Calculated properties

Q: What does DFT (LDA) give for orthorhombic CoMgO$_{2}$ (Pmmm, no. 47) (ε$_{biax}$ = +1% in the (100) plane)?
A: The magnetic moment per atom is 0.0 Bohr magnetons per atom.

Q: What does DFT-PBE give for cubic Co$_{4}$CdMgO$_{8}$ (F-43m, no. 216) (ε$_{biax}$ = +0.75% in the (110) plane)?
A: The ρ is 5.740 g/cm3, the average nearest-neighbor distance is 1.954 Å, the minimum first-shell distance around Mg is 2.018 Å, the maximum distance from Mg to its first-shell neighbors is 2.030 Å and the out-of-plane strain normal to (110) is -0.718 %.

Task: estimate the DFT-PBEsol result for monoclinic PdMgTe$_{4}$ (P2$_{1}$/c, no. 14).
Answer: average distance from the Pd site to its 6 nearest neighbors 2.738 Å

Task: estimate the r2SCAN+rVV10 result for rhombohedral Ge$_{3}$Bi$_{2}$Te$_{6}$ (R3m, no. 160).
Answer: a-axis length 4.243 Å, c-axis lattice parameter 64.71 Å, ρ 6.919 g/cm3, average nearest-neighbor distance 2.939 Å, minimum first-shell distance around Te 2.813 Å and maximum distance from Te to its first-shell neighbors 3.277 Å
Experiment gives it a = 4.21, c = 61 Å (diffraction) and a density of 7.15 g/cm³ (directly measured density).

Task: estimate the DFT (LDA) result for a two-dimensional crystal of GaIn$_{3}$Se$_{3}$S.
Answer: CBM depth below vacuum 4.9 eV

Task: estimate the DFT-PBE result for tetragonal Cu$_{2}$FeWSb$_{2}$ (P4mm, no. 99) (+4.5% [110] uniaxial strain, lateral dimensions fixed).
Answer: magnetic moment per atom 0.0 Bohr magnetons per atom

Q: What does MACE-MPA-0+D3(BJ) (machine-learned potential) give for rhombohedral NaNbO$_{3}$ (sodium niobate) (R3c, no. 161)?
A: The volume per atom is 12 A^3/atom.
Experimentally, NaNbO3 (R3c) has a volume of 11.93 Å³/atom (84 K, diffraction).

Task: estimate the MACE-MPA-0 (machine-learned potential) result for orthorhombic Ga$_{2}$In$_{4}$As$_{3}$Sb$_{3}$ (Amm2, no. 38).
Answer: lowest zone-center optical phonon frequency (negative if imaginary) -47.04 cm^-1

Q: What does SCAN give for trigonal GeTaCSn (P3m1, no. 156) (under 3 GPa)?
A: The mean density of states in a window of roughly ±0.2 eV centred on E$_{F}$ is 0.602 states/eV per atom.

Q: What does DFT-HSE06 give for cubic TiGe (F-43m, no. 216)?
A: The calculated VBM–CBM gap is 0.7 eV.

Q: What does DFT-PBEsol give for cubic SnAgCu$_{2}$ (Fm-3m, no. 225) (ε$_{biax}$ = +1.5% in the (001) plane)?
A: The mean density of states in a window of roughly ±0.2 eV centred on E$_{F}$ is 0.218 states/eV per atom, the average Fermi velocity is 12.11 10⁵ m/s, the E(ε) − E(0) is 0.911 meV atom⁻¹ and the direction-averaged in-plane stress σ$_{ip}$ (positive for tension) is 0.221 GPa.

Q: What does DFT-r2SCAN give for hexagonal Hf$_{2}$P (P-62m, no. 189)?
A: The volume per atom is 18 A^3/atom.

Q: What does rVV10 give for NiGeSe2 (P4mm)?
A: The ρ is 5.440 g/cm3, the average nearest-neighbor distance is 2.479 Å, the a-axis length is 4.630 Å, the c-axis lattice parameter is 4.119 Å and the average distance from the Ni site to its 4 nearest neighbors is 2.390 Å.

Q: What does DFT-PBE give for cubic cesium silver bismuth bromide?
A: The calculated VBM–CBM gap is 1.3 eV.
Experiment gives it a band gap of 1.95 eV (double perovskite, single crystal, indirect).

Q: What does optB88-vdW give for 2H-tungsten diselenide (P6$_{3}$/mmc, no. 194)?
A: The hole effective mass (harmonic mean over directions) is 0.794 m_e.
As measured, WSe2 (monolayer, P63/mmc) has a hole mass of 0.45 m_e (monolayer, temperature dependence of Shubnikov-de Haas oscillation amplitude).

Q: What does DFT-PBEsol give for tetragonal LaC2 (I4/mmm) (remark: without LO-TO splitting)?
A: The highest-frequency Γ mode without LO–TO splitting is 1653 cm^-1.

Q: What does rigid-ion Morse (force field) give for orthorhombic ZnCoSiO$_{4}$ (Imma, no. 74) (remark: without LO-TO splitting)?
A: The highest-frequency Γ mode without LO–TO splitting is 893 cm^-1.

Task: estimate the rev-vdW-DF2 result for TiMoS2Te2 (P-6m2) (+1.5% biaxial strain in the (0001) plane).
Answer: out-of-plane strain normal to (0001) -1.410 %

Q: What does PW91 give for tetragonal Zn$_{2}$AgCo (P4/mmm, no. 123) (ε$_{biax}$ = +0.5% in the (001) plane)?
A: The average Fermi velocity is 4.873 10⁵ m/s.

Q: What does HSE06@PBE give for Ba3ZrSn2O9 (P4/mmm) (+1% uniaxial strain along [001])?
A: The calculated VBM–CBM gap is 3.0 eV.

Q: What does PBE+D3 give for hexagonal ordered Ge$_{1.5}$Si$_{1.5}$N$_{4}$ (P-6, no. 174)?
A: The calculated VBM–CBM gap is 3.1 eV.

Task: estimate the PET-OMat-S (machine-learned potential) result for cubic ordered ZnSe$_{0.75}$S$_{0.25}$ (P-43m, no. 215).
Answer: volume per atom 23 A^3/atom

Task: estimate the AM05 result for CsW2Se6 (Fd-3m).
Answer: mean density of states in a window of roughly ±0.4 eV centred on E$_{F}$ 0.621 states/eV per atom

Q: What does GFN1-xTB (tight binding) give for rock-salt titanium nitride (ε$_{biax}$ = -1.5% in the (001) plane)?
A: The volume per atom is 9 A^3/atom.
In experiments on unstrained TiN (Fm-3m), the volume is 9.49 Å³/atom (diffraction).

Task: estimate the DFT-PBEsol result for LaRu2Ge2 (I4/mmm) (-2% biaxial strain in the (110) plane) (remark: without LO-TO splitting).
Answer: highest-frequency Γ mode without LO–TO splitting 301 cm^-1

Q: What does DFT-PBE give for rhombohedral ZrAl$_{2}$SrO$_{6}$ (R32, no. 155)?
A: The volume per atom is 11 A^3/atom.

Q: What does SevenNet-l3i5 (machine-learned potential) give for rhombohedral HfZnO$_{3}$ (R3c, no. 161)?
A: The lowest zone-center optical phonon frequency (negative if imaginary) is 43.92 cm^-1.

Task: estimate the DFT-PBE result for AlNbO4 (Cmmm) (+2% uniaxial strain along [001]).
Answer: volume per atom 11 A^3/atom

Q: What does DFT-PBE give for rhombohedral Sn$_{2}$Si$_{2}$CGe$_{3}$ (R3m, no. 160) (ε$_{biax}$ = -3% in the (0001) plane)?
A: The mean density of states in a window of roughly ±0.2 eV centred on E$_{F}$ is 0.145 states/eV per atom.

Task: estimate the DFT-PBEsol result for orthorhombic MgBaTe$_{2}$O$_{7}$ (Ama2, no. 40) (uniaxially strained by +3% along [100]).
Answer: calculated lowest direct band-gap energy E$_{dir}$ 2.005 eV

Q: What does GLLB-SC give for orthorhombic ordered SnS$_{1.5}$Se$_{0.5}$ (Imm2, no. 44) (+2.4% [100] uniaxial strain, lateral dimensions fixed) (remark: doubtful)?
A: The hole effective mass (harmonic mean over directions) is 0.873 m_e.

Q: What does DFT-PBE give for C54 titanium disilicide (+2.4% equibiaxial strain in (001), other strain components zero)?
A: The average nearest-neighbor distance is 2.562 Å, the minimum first-shell distance around Ti is 2.576 Å and the maximum distance from Ti to its first-shell neighbors is 2.846 Å.